1. A-type Y2O3 (P-3m1): LDA V/N 12.8 A^3/atom [experiment: Y2O3 (Ia-3): volume = 14.87 Å³/atom (diffraction)]
2. Br1 Cs1 F2 (Pnnm), biaxially strained by +1.5% in the (010) plane: WC V/N 26.0 A^3/atom
3. Ag1 Sn3 Sr2 (Cm): HSE06 V/N 29.2 A^3/atom
4. Cu4 Ir1 Rh1 (P4/mmm): BEEF-vdW V/N 13.1 A^3/atom
5. Pt3 V1 (Pm-3m), uniaxially strained by +1.5% along [001]: PBEsol V/N 14.6 A^3/atom [experiment: unstrained Pt3 V1 (Pm-3m): volume = 14.49 Å³/atom (diffraction)]
6. Al1 Ga3 N1 P3 (Pmm2): BEEF-vdW V/N 18.1 A^3/atom
7. Co4 Ga3 Ge1 (P4/mmm): SevenNet-l3i5 (machine-learned potential) V/N 12.1 A^3/atom
8. B31 NiSi, biaxially strained by +1% in the (100) plane: GFN1-xTB (tight binding) (remark: doubtful: it relaxed to a cell whose proportions differ from the given one's by over 8%) V/N 14.0 A^3/atom [experiment: unstrained NiSi (Pnma): volume = 12.09 Å³/atom (diffraction)]
9. Nb3 Pt2 (I4/mmm): HSE06 V/N 16.4 A^3/atom
10. Ag2ZnSiO4 (Pc): r²SCAN V/N 13.0 A^3/atom [experiment: volume = 12.98 Å³/atom (diffraction)]
11. B1 Mg3 N3 (P4/mmm), biaxially strained by -1.6% in the (001) plane: r²SCAN V/N 10.3 A^3/atom [experiment: unstrained B1 Mg3 N3 (P63/mmc): volume = 12.46 Å³/atom (diffraction)]
12. Cd2As3P (C2): PET-MAD-S 1.6 (machine-learned potential) V/N 24.8 A^3/atom
13. Ga1 In3 N7 Sc3 (R3m), biaxially strained by -0.5% in the (0001) plane: PET-OMat-S (machine-learned potential) V/N 11.8 A^3/atom
14. P1 Te1 (I4/mmm): PET-OMat-S (machine-learned potential) V/N 26.0 A^3/atom
15. Au1 Cu3 (Pmm2): PBEsol V/N 12.9 A^3/atom [experiment: Au1 Cu3 (Pm-3m): volume = 13.08 Å³/atom (diffraction)]
16. SrAuCuSi2 (I-4m2), +0.8% uniaxial strain along [001]: PBEsol V/N 18.2 A^3/atom
17. InS (R-3m): r2SCAN+D4 V/N 26.7 A^3/atom [experiment: InS (Pnnm): volume = 23.29 Å³/atom (diffraction)]
18. C1 Ge2 Si1 Sn4 (Amm2), uniaxially strained by -1.6% along [100]: PBEsol V/N 24.6 A^3/atom
19. orthorhombic tridymite (SiO2) (C2221), at 3 GPa: PBEsol V/N 13.4 A^3/atom [experiment: SiO2 (C2221) at ambient pressure: volume = 15.08 Å³/atom (diffraction)]
20. Ag1 Cs4 Cu3 (Pmm2): r²SCAN V/N 39.8 A^3/atom
21. H6 Ru1 Sr1 Zn1 (R3m): r²SCAN V/N 10.8 A^3/atom
22. TiNi2In (Fm-3m): AM05 V/N 13.7 A^3/atom
23. CdGa4P4Se (R3m), -1% uniaxial strain along [0001]: r²SCAN V/N 21.5 A^3/atom
24. Cs1 O8 S2 Sc1 (P-3m1): HSE06 V/N 17.4 A^3/atom
25. As1 In6 N2 P1 Sb2 (Cm): MS1 V/N 25.4 A^3/atom
26. Ag3 In2 (P-3m1): r2SCAN+SOC V/N 21.0 A^3/atom
27. Al1 Ba2 Nb1 O6 (Fm-3m), uniaxially strained by -2.4% along [111]: PET-OMat-S+D3(BJ) (machine-learned potential) V/N 12.7 A^3/atom
28. Al1 Au1 Zr1 (P6_3/mmc), uniaxially strained by -1.5% along [11-20]: BEEF-vdW V/N 18.7 A^3/atom
29. V2Ga (I4/mmm): PBEsol V/N 13.5 A^3/atom
30. As2 Ga4 P1 Sb1 (R3m): PET-OMAD-S (machine-learned potential) V/N 23.4 A^3/atom
31. Bi2 La1 Pd1 (P4/nmm): SevenNet-l3i5 (machine-learned potential) V/N 27.8 A^3/atom
32. BaPtAuIn (R3m): SevenNet-l3i5 (machine-learned potential) V/N 27.7 A^3/atom